[SCAN+rVV10] hexagonal Ca3BPO3 (P6_3/mmc, #194): volume = 16.3 Å³ per atom
[HSE06 hybrid DFT] MoPt2-type Pt2V (Immm, #71), ε_biax = -2.25% in the (010) plane: volume = 13.9 Å³ per atom [lab value: unstrained Pt2V (Immm): volume 14.39 Å³/atom (diffraction)]
[SG4] tetragonal In4AuPtSc6 (I4/mmm, #139): volume = 20.6 Å³ per atom
[DFT-LDA] hexagonal Ti2MgB6 (P6/mmm, #191): volume = 8.4 Å³ per atom
[DFT (PBEsol)] tetragonal ZnCdGeS4 (I-4, #82): volume = 21.6 Å³ per atom
[rigid-ion Morse (force field)] rutile germanium(IV) oxide (P4_2/mnm, #136): volume = 9.4 Å³ per atom [lab value: volume 9.26 Å³/atom (diffraction)]
[r2SCAN meta-GGA] orthorhombic In2ScYN4 (Pmm2, #25), -1% uniaxial deformation along [001]: volume = 12.8 Å³ per atom
[HSE06 hybrid DFT] tetragonal lead disulfide (I4/mcm, #140): volume = 23.7 Å³ per atom
[DFT (PBEsol)] vacancy-ordered double perovskite rubidium hexachloropalladate(IV): volume = 26.5 Å³ per atom [lab value: volume 27.69 Å³/atom (diffraction)]
[r²SCAN+rVV10] tetragonal AuBa4NaC2O10 (I-42m, #121), pressure: 12 GPa: volume = 13.2 Å³ per atom
[DFT (PBEsol)] orthorhombic NiLaO3 (Imma, #74): volume = 10.9 Å³ per atom [lab value: NiLaO3 (R-3c): volume 11.25 Å³/atom (diffraction)]
[TM] trigonal ordered Ta0.5Nb0.5SiC2 (P3m1, #156): volume = 12.1 Å³ per atom